DFT results

[DFT (PBEsol)] MnP-type chromium monophosphide (Pnma, #62), +1.5% (001) biaxial strain: density of states within about 0.2 eV of the Fermi level = 0.821 states/eV per atom, energy relative to the unstrained cell = 6.255 meV/atom, mean in-plane stress, positive in tension = 5.740 GPa
[DFT (r2SCAN)] hcp technetium, +1.2% [1-100] uniaxial strain: density of states within about 0.2 eV of the Fermi level = 0.958 states/eV per atom, mean Fermi velocity = 5.140 10⁵ m/s, energy relative to the unstrained cell = 1.938 meV/atom, uniaxial stress, positive in tension = 4.047 GPa
[DFT (r2SCAN)] FeB-type hafnium monosilicide, -3% (001) biaxial strain: density of states within about 0.2 eV of the Fermi level = 0.219 states/eV per atom
[DFT (LDA)] NbSeTe (P-6m2, #187): density of states within about 0.2 eV of the Fermi level = 1.076 states/eV per atom
[DFT (LDA)] Sn₂Au₃Co₃ (P-6m2, #187): density of states within about 0.2 eV of the Fermi level = 1.154 states/eV per atom, spin polarisation near the Fermi level = -42.56 %, largest spin moment on one atom = 0.796 μB
[revPBE] YCo3B2 (P6/mmm): density of states within about 0.2 eV of the Fermi level = 0.558 states/eV per atom
[rSCAN] Sn3Se4Te2 (P-3m1): density of states within about 0.2 eV of the Fermi level = 0.207 states/eV per atom
[DFT (PBEsol)] AgAuPt₂ (P2/m, #10), shear strain of +5.4% between the [010] and [001] directions: density of states within about 0.2 eV of the Fermi level = 0.500 states/eV per atom, energy relative to the unstrained cell = 7.560 meV/atom, shear stress = 2.830 GPa
[DFT (r2SCAN)] CdB₄Si (Pmmm, #47): density of states within about 0.2 eV of the Fermi level = 0.188 states/eV per atom
[SCAN] TaW7 (C2/m), -2.25% biaxial strain in the (001) plane: density of states within about 0.2 eV of the Fermi level = 0.378 states/eV per atom
[DFT (PBE)] Ag₂Na (Fd-3m, #227): density of states within about 0.2 eV of the Fermi level = 0.270 states/eV per atom
[WC] palladium, external pressure of 7.5 GPa: density of states within about 0.2 eV of the Fermi level = 2.046 states/eV per atom, mean Fermi velocity = 3.099 10⁵ m/s
[r²SCAN+rVV10] TiPbO₂Te (Pmm2, #25): density of states within about 0.2 eV of the Fermi level = 0.089 states/eV per atom
[LAK] V₃Hf₂N₅ (R-3m, #166), +0.8% (0001) biaxial strain: density of states within about 0.2 eV of the Fermi level = 0.669 states/eV per atom
[DFT (PBEsol)] γ′-Ni3Al (Pm-3m), at 4 GPa: density of states within about 0.2 eV of the Fermi level = 0.897 states/eV per atom, mean Fermi velocity = 2.396 10⁵ m/s, spin polarisation near the Fermi level = -36.92 %, largest spin moment on one atom = 0.233 μB, Drude plasma energy (mean over directions) = 4.450 eV, resistivity times mean free path, ρλ (mean over directions) = 9.348 10⁻¹⁶ Ω m² [measured: Ni3Al (cubic Cu3Au type (L1_2), Pm-3m) at ambient pressure: ordered moment = 0.075 μB (for Ni, magnetisation)]
[DFT (LDA)] Mo₃NbC₂N₂ (P3m1, #156), +3.6% (0001) biaxial strain: density of states within about 0.2 eV of the Fermi level = 0.304 states/eV per atom
[DFT (PBEsol)] FeNi (C2/m, #12), -0.75% (001) biaxial strain: density of states within about 0.2 eV of the Fermi level = 0.884 states/eV per atom, mean Fermi velocity = 2.968 10⁵ m/s, spin polarisation near the Fermi level = -52.87 %, largest spin moment on one atom = 2.510 μB, energy relative to the unstrained cell = 1.361 meV/atom, mean in-plane stress, positive in tension = -2.580 GPa [measured: unstrained FeNi (alloy, Fm-3m): ordered moment = 2.6 μB (for Fe, neutron diffuse scattering)]
[DFT (PBEsol)] Ni₂NH (P-4m2, #115), lattice parameters set to Ni₂NF values: density of states within about 0.2 eV of the Fermi level = 0.430 states/eV per atom, mean Fermi velocity = 1.954 10⁵ m/s
[DFT (LDA)] CuSnO2 (P4mm), -1.5% uniaxial strain along [100]: density of states within about 0.2 eV of the Fermi level = 0.361 states/eV per atom, mean Fermi velocity = 3.843 10⁵ m/s, uniaxial stress, positive in tension = -2.195 GPa
[DFT (LDA)] hexagonal gallium(II) telluride (P6₃/mmc, #194): density of states within about 0.2 eV of the Fermi level = 0.022 states/eV per atom
[WC] cubic niobium mononitride: density of states within about 0.2 eV of the Fermi level = 0.461 states/eV per atom, mean Fermi velocity = 8.427 10⁵ m/s
[MS2] Al₄NiCoRu₂ (R-3m, #166), +3.6% [0001] uniaxial strain: density of states within about 0.2 eV of the Fermi level = 0.202 states/eV per atom
[DFT (PBE)] molybdenum mononitride (P6₃/mmc, #194): density of states within about 0.2 eV of the Fermi level = 0.399 states/eV per atom
[DFT (PBEsol)] PtNi (R-3m, #166): density of states within about 0.2 eV of the Fermi level = 1.493 states/eV per atom, mean Fermi velocity = 3.270 10⁵ m/s, spin polarisation near the Fermi level = -63.23 %, largest spin moment on one atom = 0.755 μB [measured: Ni0.5Pt0.5 (alloy, Fm-3m): ordered moment = 0.28 μB (for Ni, magnetic diffuse neutron scattering)]
[DFT (PBEsol)] CoMo₇ (Cmmm, #65): density of states within about 0.2 eV of the Fermi level = 0.875 states/eV per atom, spin polarisation near the Fermi level = -10.77 %, largest spin moment on one atom = 1.267 μB
[DFT (PBEsol)] rock-salt hafnium mononitride: density of states within about 0.2 eV of the Fermi level = 0.311 states/eV per atom, mean Fermi velocity = 10.77 10⁵ m/s, Drude plasma energy (mean over directions) = 9.128 eV, resistivity times mean free path, ρλ (mean over directions) = 6.633 10⁻¹⁶ Ω m² [measured: HfN (Fm-3m): plasma energy = 8.09 eV (film, 295 K, Drude-Lorentz fit to published optical spectra)]
[DFT (LDA)] cubic perovskite NbBaO₃: density of states within about 0.2 eV of the Fermi level = 0.248 states/eV per atom
[vdW-DF-cx] PtGe₂Te₃ (Immm, #71): density of states within about 0.2 eV of the Fermi level = 0.401 states/eV per atom
[RPBE] Mn₃Ge (Pm-3n, #223): density of states within about 0.2 eV of the Fermi level = 1.379 states/eV per atom, spin polarisation near the Fermi level = 42.16 %, largest spin moment on one atom = 0.812 μB [measured: Mn3Ge (hexagonal, P63/mmc): ordered moment = 2 μB (for Mn, neutron diffraction)]
[PBE+D2] gray tin (tin): density of states within about 0.2 eV of the Fermi level = 0.052 states/eV per atom
[rev-vdW-DF2] CdSnS2 (P4mm), at 1 GPa: density of states within about 0.2 eV of the Fermi level = 0.183 states/eV per atom, mean Fermi velocity = 3.914 10⁵ m/s
[DFT (PBEsol)] ZrHfCN (P2/m, #10), -1% [001] uniaxial strain: density of states within about 0.2 eV of the Fermi level = 0.251 states/eV per atom, energy relative to the unstrained cell = 1.856 meV/atom, uniaxial stress, positive in tension = -4.497 GPa